Q: What does r²SCAN give for tetratantalum hafnium pentacarbide(0 0 1) (No. 87)?
A: The E_vac − EF is 3.4 eV.

Q: What does r²SCAN give for W2V2TaSi10 (No. 139)?
A: The formation energy is -0.4 eV per atom.

When Mg0.25Zn0.75Te (alloy, F-43m) is measured, the band gap is 2.4 eV (UV-vis-NIR transmittance).
Q: What does HSE give for ordered Mg0.25Zn0.75Te (No. 215)?
A: The computed Eg^dir is 2.37 eV and the computed band gap in the presence of spin-orbit coupling is 2.07 eV.

Q: What does r2SCAN+U give for Sr7Cu8ZnO16 (Cm)?
A: The B0 is 111 GPa.

When Sn3NaK3Se8 (tetragonal) is measured, the band gap is 2.2 eV.
Q: What does HSE give for Sn3NaK3Se8 (No. 125)?
A: The computed energy gap is 2.4 eV.

Q: What does r2SCAN+rVV10 give for the (10-2) surface of CdC6O4N2H2 (P21/c)?
A: The surface energy is 0.5 J/m².

Q: What does r²SCAN give for Au3Ag13(1 1 1) (No. 38)?
A: The Ead of O using r²SCAN is 1.848 eV, the ΔE_OOH* (r2SCAN) is 3.83 eV and the r²SCAN adsorption energy difference ΔE_O − ΔE_OOH is -1.98 eV.

Q: What does r²SCAN give for Pd4YSi2(4 1 0) (No. 62) (remark: on (410), next to Pd, Si and Y)?
A: The r²SCAN barrier height Eb for dissociative chemisorption of gaseous N2 is 1.43 eV, the kinetic barrier to dissociation of surface-bound N2 with the r2SCAN meta-GGA is 1.84 eV, the r2SCAN TS energy for N2 dissociation relative to the gas-phase molecule and clean surface is 1.427 eV and the DFT-r2SCAN energy of side-by-side N2 dissociation products is -0.59 eV.